Al2BP2As [I-4m2], antimony replacing phosphorus, site fraction 1/18 / HSE12 / calculated largest gap near E_F: 1.477 eV / calculated E_gap (HOMO-LUMO): 1.477 eV
niobium cobalt germanide (NbCoGe) [Pnma], (100) face, 9.4 Å thick / GGA-PBEsol / mean density of states in a window of roughly ±0.2 eV centred on E_F: 0.581 states/eV per atom
Pt2Sn3 [P63/mmc], Sc substituting for Sn (10-fold site), 16.7% Sc / TM / mean density of states in a window of roughly ±0.4 eV centred on E_F: 0.303 states/eV per atom
CuZnBi [F-43m], Te substituting for Bi, 25% Te / WC (remark: doubtful) / mean density of states in a window of roughly ±0.4 eV centred on E_F: 0.294 states/eV per atom
B2 RuTi [Pm-3m] / r²SCAN / atomic volume: 14.5 Å³/atom; vs experiment: volume = 14.47 Å³/atom (diffraction)
Sc4SiGe3O14 [P1] / HSE (remark: doubtful: it includes the strain energy of another functional's geometry) / ΔE_mix vs. P21/c Sc2Si2O7 and P21/c Sc2Ge2O7: 3.817 meV atom⁻¹
RuO2 [Pa-3], As substituting for O, 1 in 16 / HSE03 / mean density of states in a window of roughly ±0.4 eV centred on E_F: 0.342 states/eV per atom
lead bismuth sulfide (Pb2Bi2S5) [P-3m1], 2D form, 1-layer slab / r2SCAN+rVV10 / formation enthalpy: -0.55 eV per atom
zirconium palladium platinum germanide (Zr2PdPtGe2) [Pmc2_1] / WC / mean density of states in a window of roughly ±0.4 eV centred on E_F: 0.305 states/eV per atom
Mg-Y-Zn-Al compound MgY4Zn2Al [R-3m], (10-10) face, 7.3 Å thick / HSE (remark: doubtful: it includes the strain energy of another functional's geometry) / E_surf: 1.23 J/m²
Ba2CN2Br2 [C2/m] / HSE / calculated bandgap: 4.98 eV
Pt3GeBi5 [P31m], (10-10) face, 11.4 Å thick / GGA-PBEsol / E_surf: 0.75 J/m²
Ni2SrAs2O8 [R-3], nitrogen replacing oxygen (4-fold site), site fraction 1/32 / GAM / M_tot per cell: 17 μB / largest on-site spin moment: 1.553 μB
molybdenum nickel boride (MoNiB2), (001) slab, ≈13-Å-thick layer, indices in the ordered crystal's lattice basis / GGA-PBEsol / mean density of states in a window of roughly ±0.2 eV centred on E_F: 0.323 states/eV per atom
yttrium bismuth oxide (Y2BiO2) [I4/mmm], tungsten replacing bismuth, site fraction 1/5 / GGA-PBEsol / mean density of states in a window of roughly ±0.4 eV centred on E_F: 0.389 states/eV per atom
WSTe [F-43m], (001) face, 5.1 Å thick / HSE12s (remark: doubtful: it includes the strain energy of another functional's geometry) / E_surf: 0.41 J/m²
Rb3Cd2Cl7 [I4/mmm], (100) surface, 7.8 Å film / r²SCAN / electron affinity χ: 3.10 eV
K-Na-Tl compound K8Na3Tl13 [R-3m], strontium replacing potassium (12-fold site), site fraction 1/8 / GGA-PBEsol / mean density of states in a window of roughly ±0.4 eV centred on E_F: 0.310 states/eV per atom
MgZnGe2P4 [I-4] / SCAN+rVV10 / formation enthalpy: -0.30 eV per atom
scandium indium sulfide (ScIn2S4) [Imma], neutral scandium antisite on the indium site (4-fold site), 28 atoms per supercell, pure elements as reference / r²SCAN / ΔE_f: -2.88 eV
Mg2C3 [C2/m], Pb substituting for Mg, 6.25% Pb / r²SCAN / calculated largest gap near E_F: 1.443 eV / calculated E_gap (HOMO-LUMO): 1.443 eV
Hf-Ti-Al compound HfTiAl4 [F-43m], lead replacing aluminum, site fraction 1/32 / GGA-PBEsol / mean density of states in a window of roughly ±0.4 eV centred on E_F: 0.476 states/eV per atom
InGa6AlN8 [P-4m2], neutral Ga vacancy (site 2 of 2), 32-atom cell / DD-RSH-CAM / calculated E_gap (HOMO-LUMO): 1.413 eV / M_tot per cell: 3 μB / largest on-site spin moment: 0.565 μB
magnesium lead tin telluride (MgPb3Sn2Te6) [P-1], neutral tellurium vacancy (next to 3 Pb and 3 Sn), 36 atoms per supercell / r²SCAN / average outward relaxation of the first-neighbor shell around the defect: -0.176 Å / largest displacement of a host atom: 0.728 Å